Computed values

1. Cs2Sn2Br3I3 (Pmmm): MACE-MPA-0+D3(BJ) (machine-learned potential) bulk elastic modulus 20 GPa
2. LiScHfZrO6 (I-4): RPBE hole effective mass (harmonic mean over directions) 1.292 m₀
3. CrTiHfN$_{3}$ (P3m1), +1.2% strain applied along the [0001] axis: DFT (PBEsol) electronic density of states near the Fermi level (within about 0.4 eV) 0.345 states/eV per atom, max. atomic spin moment m$_{s}$ 2.113 μB, total energy per atom referenced to zero strain 1.359 meV/atom, uniaxial stress (tension positive) 3.928 GPa
4. Mg$_{3}$CdZn$_{4}$O$_{8}$ (Pm): r2SCAN meta-GGA electron effective mass 0.25 m₀
5. InGaY$_{2}$N$_{4}$ (P-42m), under biaxial strain of -0.75% in the (100) plane: DFT (PBE) calculated smallest direct gap 0.466 eV
6. V$_{2}$Te$_{3}$ (R-3), lattice fixed to that of Cr$_{2}$Te$_{3}$: DFT-LDA magnetization M 0.7 Bohr magnetons per atom
7. In$_{3}$GaSe$_{2}$S$_{2}$ (R3m), (0001) in-plane biaxial strain of +3%, no out-of-plane cell relaxation: PBE+D3(BJ) total energy per atom referenced to zero strain 12.78 meV/atom, half-trace of the in-plane stress tensor (compression negative) 2.489 GPa
8. LaCrGe2 (Cmcm): DFT (PBEsol) largest Cr–ligand distance in the first coordination shell 2.480 Å
9. iron (Fe) (Fm-3m): DFT (PBE) (remark: doubtful) volume per atom 10 Å3/atom [measured: volume = 11.58 Å³/atom (diffraction)]
10. GeSi$_{3}$C$_{4}$ (Pm): GFN1-xTB (tight binding) volume per atom 15 Å3/atom
11. Fe2PtPd (P4/mmm), -1% biaxial strain in the (100) plane: MACE-MPA-0 (machine-learned potential) volume per atom 14 Å3/atom
12. Li$_{8}$S$_{3}$O (Pm-3m), under biaxial strain of +0.75% in the (001) plane: DFT (PBEsol) hole effective mass (harmonic mean over directions) 0.763 m₀, total energy per atom referenced to zero strain 0.487 meV/atom, half-trace of the in-plane stress tensor (compression negative) 0.841 GPa